First-principles data

Ni2B (space group I4/mcm) was studied in RPBE, where its volume equals 9.0 Å³/atom. In the lab, it shows a volume of 8.82 Å³/atom (diffraction).
lime (CaO) was studied in DFT-HSE06, where its volume equals 13.8 Å³/atom. Experimentally, CaO (Fm-3m) has a volume of 13.92 Å³/atom (300 K, diffraction).